Computed values

We ran r2SCAN on AgCu2Al (No. 187) (constrained to the AgCu2Sn lattice) and found that its average nearest-neighbor distance ⟨dNN⟩ is 2.508 Å and its average Al-site bond length (6 nearest neighbors) is 2.651 Å.

We ran PBE on C40 VSi2 (P6222) and found that its mean density of states in a window of roughly ±0.2 eV centred on EF is 0.575 states/eV per atom.

We ran PBEsol on TiNiSi (F-43m) (+2.4% uniaxial strain along [001]) and found that its wavenumber of the lowest-lying optical phonon at the Brillouin zone centre (negative if imaginary) is 295.3 1/cm, its directionally averaged lattice thermal conductivity κL at 300 K is 33.87 W/m-K, its lattice contribution to the thermal conductivity normal to the c axis at 300 K is 34.70 W/m-K, its c-axis lattice thermal conductivity at 300 K is 32.21 W/m-K and its κl,avg (300 K, no isotope scattering) is 38.60 W/m-K.

We ran PBEsol on TaWMo2 (P2/m) and found that its wavenumber of the lowest-lying optical phonon at the Brillouin zone centre (negative if imaginary) is 146.4 1/cm, its λep is 0.195 and its 300 K electron mean free path is 24.73 nm.

When CaAuSb (P63/mmc) is calculated with LDA, the calculated energy band gap is 0.00 eV.

We ran PET-OMat-S (machine-learned potential) on Mg2HgSSe2 (No. 119) and found that its VRH shear modulus G is 16.68 GPa, its modulus of elasticity (Hill average) is 44.70 GPa, its elastic stiffness constant C11 is 75.03 GPa, its elastic stiffness constant C12 is 27.92 GPa, its elastic stiffness constant C13 is 40.18 GPa and its elastic stiffness constant C33 is 54.84 GPa.

We ran PBEsol on rhombohedral YOF (No. 166) and found that its elastic stiffness constant C33 is 208.5 GPa, its elastic stiffness constant C44 is 81.54 GPa, its Poisson's ratio (Voigt–Reuss–Hill average) is 0.296, its longitudinal sound speed in the polycrystalline material is 6.643 km/s, its transverse wave speed cT in a polycrystalline solid is 3.573 km/s and its Debye characteristic temperature from elastic data is 506.6 K.

Experiment gives unstrained Rb2PtC2 (P-3m1) a = 5.369, c = 5.224 Å (diffraction). When Rb2PtC2 (No. 164) (under biaxial strain of +1.5% in the (0001) plane) is calculated with PBEsol, the lattice parameter a is 5.431 Å, the c-axis length is 5.185 Å, the theoretical density is 4.891 g/cm3, the average nearest-neighbor distance ⟨dNN⟩ is 2.174 Å, the shortest Pt–X distance (X in the first shell) is 1.953 Å and the longest Pt–X distance (X = first-shell neighbor) is 1.953 Å.

When KO3Br (R3m) (+3.6% biaxial strain in the (0001) plane) is calculated with HSE06 (remark: doubtful: the step to a band edge, which was taken from another method's bands, may not hold here), the calculated direct band gap is 5.370 eV.

We ran PBEsol on TaAl (No. 164) and found that its mean density of states in a window of roughly ±0.2 eV centred on EF is 0.604 states/eV per atom and its Fermi-surface average of vF is 4.209 10⁵ m/s.

When HfNbN2 (No. 187) is calculated with PBEsol, the bulk modulus B is 292 GPa.

We ran optB88-vdW on LuScInN3 (No. 107) (remark: doubtful: it includes the strain energy of another functional's geometry) and found that its E_f is -1.37 eV/atom.